Calculated properties

According to PBE+D3(BJ), trigonal Te in P3121 (-1.5% biaxial strain in the (10-10) plane) has an average volume per atom of 31.3 A^3/atom. Experimentally, unstrained Te (P3221) has a volume of 33.77 Å³/atom (diffraction).
At the DFT-PBE level, L11 CuNi shows an average volume per atom of 11.3 A^3/atom.
At the MACE-MPA-0 (machine-learned potential) level, PdCuNi2Co2 in P3m1 shows an average volume per atom of 12.0 A^3/atom.
At the DFT-PBE level, zinc-blende HfC in F-43m shows an average volume per atom of 16.0 A^3/atom.
At the DFT-r2SCAN level, A15 AlMo3 shows an average volume per atom of 15.2 A^3/atom.
According to DFT-PBEsol, HgS in P63mc has an average volume per atom of 25.8 A^3/atom. Experimentally, HgS (F-43m) has a volume of 25.05 Å³/atom (diffraction).
At the DFT-PBEsol level, NbTaN2 in Pmm2 shows an average volume per atom of 10.7 A^3/atom.
According to DFT-PBEsol, Co3Fe in Cmmm ((001) biaxial strain, ε = +2.4%) has an average volume per atom of 11.0 A^3/atom.
According to DFT-PBE, L10 FeNi in P4/mmm (external pressure of 10 GPa) has an average volume per atom of 10.8 A^3/atom. Measurements on FeNi (P4/mmm) at ambient pressure find a volume of 11.49 Å³/atom (diffraction).
According to PBE+D3(BJ), MoSeTe in R3m has an average volume per atom of 21.8 A^3/atom.
According to vdW-DF, CuBr2 in P-3m1 has an average volume per atom of 25.4 A^3/atom. In the lab, CuBr2 (C2/m) shows a volume of 25.58 Å³/atom (293 K, diffraction).
At the DFT-r2SCAN level, NiSi3P4 in I-42m (at 2 GPa) shows an average volume per atom of 17.0 A^3/atom. Experiment gives NiSi3P4 (I-42m) at ambient pressure a volume of 17.22 Å³/atom (diffraction).
At the DFT-PBEsol level, Ti3ZrO8 in Pmmm shows an average volume per atom of 11.0 A^3/atom.
According to Tersoff (force field), SiGe in P3m1 (uniaxial strain ∥ [1-100]: -1%) has an average volume per atom of 21.2 A^3/atom.
At the DFT-PBEsol level, Rb2Mg8YLuSb8 in C2/m (+1% biaxial strain in the (001) plane) shows an average volume per atom of 29.3 A^3/atom.
At the SevenNet-l3i5 (machine-learned potential) level, ZrHfN2 in C2/m shows an average volume per atom of 12.0 A^3/atom.
According to PET-OMAD-S+D3(BJ) (machine-learned potential), GaCuI4 in P2/m has an average volume per atom of 27.6 A^3/atom. Experiment gives GaCuI4 (I-4) a volume of 35.91 Å³/atom (diffraction).
According to PET-OMat-S (machine-learned potential), VTiO4 in P-421m has an average volume per atom of 10.5 A^3/atom.
According to DFT (LDA), SnSi9C2 in Cm (uniaxial strain ∥ [010]: -2%) has an average volume per atom of 16.8 A^3/atom.
According to GFN1-xTB (tight binding), GeSi7C7Sn in P3m1 (uniaxial strain ∥ [0001]: -0.5%) has an average volume per atom of 12.6 A^3/atom.
According to MACE-MPA-0 (machine-learned potential), TiSi3C4 in P-4m2 has an average volume per atom of 11.2 A^3/atom.
According to r2SCAN+D3(BJ), ReW3S4Se4 in P3m1 ((0001) biaxial strain, ε = -1%) has an average volume per atom of 18.9 A^3/atom.
At the CHGNet 0.3.0 (machine-learned potential) level, epsilon-FeSi (uniaxial strain ∥ [001]: +2.4%) shows an average volume per atom of 11.0 A^3/atom.
According to DFT-PBEsol, ZrHfO4 in P-4m2 ((001) biaxial strain, ε = -1%) has an average volume per atom of 10.8 A^3/atom.